DFT results

[r2SCAN] Cu2Ni7O9 [I4/mmm, no. 139]: average volume per atom = 9.1 Å³ per atom
[HSE06] ordered Cs0.5Li0.5Cl [P4/nmm, no. 129]: theoretical bandgap energy = 6.49 eV
[r2SCAN] Heusler Fe2TiSn: crystal density = 8.01 g/cm^3, formation energy ΔEcp relative to the most competing phases = 69 meV atom⁻¹, cohesive energy = 4.43 eV atom⁻¹, density of states at the Fermi level = 0.55 per eV per atom
[r2SCAN] Mn2Ni3Ge [P4/nmm, no. 129]: ε_misfit on Si(001) (best match with symmetry retained) = 1.9 %, area of the smallest cell lattice-matched to silicon (001) to within 2% = 15 Å², epitaxial strain on Si(001) (best simple symmetry-preserving lattice match) = 1.9 %, strain ε at the optimal simple lattice match with Si(001) = 1.9 %
[r2SCAN] RaFe2AsP [I4mm, no. 107]: average volume per atom = 21.4 Å³ per atom
[r²SCAN+U] Cr3MoO6 [R-3, no. 148]: largest local moment = 2.43 μB, magnetisation μ0M = 0.00 T, FM stabilisation energy against the most favourable competing order = -126 meV per magnetic atom
[r²SCAN linear response, Monte Carlo] KCoO2 [I-42d], transition: Néel: antiferromagnetic ordering temperature T_N from linear-response exchange parameters = 825 K
[r2SCAN] Li2HfO3 [C2/c]: crystal density = 6.69 g/cm^3, formation energy ΔEcp relative to the most competing phases = -23 meV atom⁻¹, cohesive energy = 6.01 eV atom⁻¹; vs observed: Li2HfO3 (Cc): density 6.54 g/cm³ (directly measured, not X-ray density)
[r2SCAN] BaFe2As2 [I4/mmm, no. 139]: largest local moment = 2.91 μB, magnetisation μ0M = 0.00 T, absolute value of the spin polarization at EF = 0.0 %, FM stabilisation energy against the most favourable competing order = -279 meV per magnetic atom; vs observed: ordered moment 0.87 μB (for Fe)
[r²SCAN+U] MnMo2Cl6 [P42/mmc]: crystal density = 3.41 g/cm^3, formation energy ΔEcp relative to the most competing phases = 237 meV atom⁻¹
[r2SCAN] Fe5Co4Rh [P4/mmm]: largest local moment = 3.24 μB, magnetisation μ0M = 2.33 T, absolute value of the spin polarization at EF = 42 %, FM stabilisation energy against the most favourable competing order = 23 meV per magnetic atom
[r2SCAN] Mo3Mn4P4 [Amm2, no. 38]: formation energy per atom = -0.51 eV atom⁻¹
[r2SCAN] BaYMgO2(BO3) [P4bm]: magnetic moment per atom = 0.00 μ_B/atom
[r2SCAN] LaCo2As2 [I4/mmm, no. 139]: magnetic moment per atom = 0.40 μ_B/atom; vs observed: net moment 0.176 μB/atom (with 1.98 Co atoms per formula unit, at 10 K, from the magnetisation in a field, on a polycrystal)
[r²SCAN+U] FeCrO3 [R-3, no. 148]: magnetic moment per atom = 0.40 μ_B/atom
[HSE06] YHSe [P4/nmm, no. 129]: theoretical min. direct gap = 0.78 eV